Task: estimate the r2SCANh result for Bi2O2Se (bismuth oxyselenide) [I4/mmm].
Answer: calculated maximum gap around the Fermi energy 1.277 eV and calculated gap between the highest occupied and lowest unoccupied levels 1.277 eV

Task: estimate the GGA-PBEsol result for Fe_Zn in cubic zinc peroxide (doped with 6.25% iron).
Answer: net spin magnetization integrated over the cell 4 μB and largest local spin magnetic moment μ_spin 3.410 μB

Task: estimate the MACE-MPA-0 (machine-learned potential) result for Ga_Co in FeCoAl2 intermetallic [P4/mmm] (1 in every 8 substituted).
Answer: energy of substitution 1.5 eV

Q: What does GFN1-xTB (tight binding) give for neutral Va_Si (next to 4 C) in Si2C (disilicon carbide) [I-4m2] (periodic cell with 54 atoms)?
A: The mean density of states in a window of roughly ±0.4 eV centred on EF is 0.184 states/eV per atom.

Task: estimate the GGA-PBEsol result for Pb8Te7Se [Fmm2].
Answer: enthalpy of formation -0.4 eV atom⁻¹

Q: What does vdW-DF-cx give for Ta5V4Mo intermetallic [Cm]?
A: The mean density of states in a window of roughly ±0.4 eV centred on EF is 1.374 states/eV per atom.

Q: What does LC-ωPBE give for Cu_Zn (site 3 of 3) in MgZn3O4 (magnesium zinc oxide) [Cc] (1 in every 12 substituted) (remark: doubtful)?
A: The calculated maximum gap around the Fermi energy is 8.045 eV.
Experiment gives Mg0.25Zn0.75O (alloy, wurtzite, P63mc) a band gap of 3.8 eV (film, 300 K, optical absorption).

Task: estimate the HSE result for a sheet of CoCl3 [P-31m] (2 layers).
Answer: calculated Eg (direct) 3.474 eV

Task: estimate the HSE12s result for the (11-20) facet of MgLaNi2Ga2 intermetallic [P-3m1] (t_film = 4.2 Å).
Answer: mean density of states in a window of roughly ±0.2 eV centred on EF 0.581 states/eV per atom

Task: estimate the GGA-PBEsol result for Pb_Ge (next to 1 Ge and 4 Rh) in Y2IrRh3Ge4 (yttrium iridium rhodium germanide) [C222] (1 in every 12 substituted).
Answer: mean density of states in a window of roughly ±0.4 eV centred on EF 0.458 states/eV per atom

Task: estimate the GGA-PBEsol result for ZrNi2Ge3 (zirconium nickel germanide) [I4/mmm].
Answer: compression modulus 147 GPa

Task: estimate the r2SCAN+rVV10 result for CsPbInCl6 [P312].
Answer: enthalpy of formation -1.6 eV atom⁻¹

Q: What does GGA-PBEsol give for Mo substituting for Al in zinc-blende AlP [F-43m] (1 in 27) (remark: doubtful: the moment doesn't fit the electron count, so bands are partly filled on this k-mesh)?
A: The net spin magnetization integrated over the cell is 1.748 μB and the largest local spin magnetic moment μ_spin is 0.880 μB.

Q: What does HSE give for the (100) facet of BaCuGa3 intermetallic [I4mm] (t_film = 8.8 Å) (remark: doubtful: it includes the strain energy of another functional's geometry)?
A: The specific surface energy is 0.8 J/m^2.

Q: What does DFT-LDA give for the (001) facet of TlIO4 (thallium(I) periodate) [I41/a] (t_film = 12.6 Å)?
A: The conduction band minimum below the vacuum level is 4.9 eV.

Q: What does r²SCAN give for tetragonal potassium tetrahydroborate?
A: The a-axis lattice constant is 4.678 angstrom and the lattice parameter c is 6.558 angstrom.
In the lab, it shows a = 4.684, c = 6.571 Å (low-temperature tetragonal, below 197 K).

Task: estimate the GGA-PBEsol result for a neutral As vacancy (site 4 of 4) in Ga6NAs4Sb [Cm] (36-atom cell, from the pure elements).
Answer: formation enthalpy 2.2 eV

Task: estimate the r²SCAN result for the (110) facet of TiNb3 intermetallic [Fm-3m] (t_film = 9.2 Å).
Answer: mean density of states in a window of roughly ±0.2 eV centred on EF 1.514 states/eV per atom

Q: What does GGA-PBEsol give for Sb_Co in L10 CoPt (1 in every 16 substituted)?
A: The energy of substitution is 0.0 eV.

Q: What does HISS give for the (10-11) facet of PtAg2 intermetallic [P-3m1] (t_film = 9.2 Å)?
A: The work function is 4.6 eV.

Task: estimate the GGA-PBEsol result for the (100) surface of MgCdS2 [P-4m2] (10.2 Å film).
Answer: specific surface energy 0.5 J/m^2

Task: estimate the r²SCAN result for Ti_Zr in Zr2AuGe2 (zirconium gold germanide) [P4/mbm] (1 in every 12 substituted).
Answer: a-axis lattice constant 6.852 angstrom, lattice parameter c 3.886 angstrom, average bond length at the dopant site (6 nearest neighbors) 2.761 angstrom and relative change in mean atomic volume -0.899 %

Q: What does HSEsol give for the (100) facet of BaSrCrO4 (barium strontium chromium oxide) [P21/m] (t_film = 11.1 Å)?
A: The conduction band minimum below the vacuum level is 2.0 eV.

Task: estimate the HSE result for Ba3SrPt4Te4 [C2/m].
Answer: calculated E_gap 0.0 eV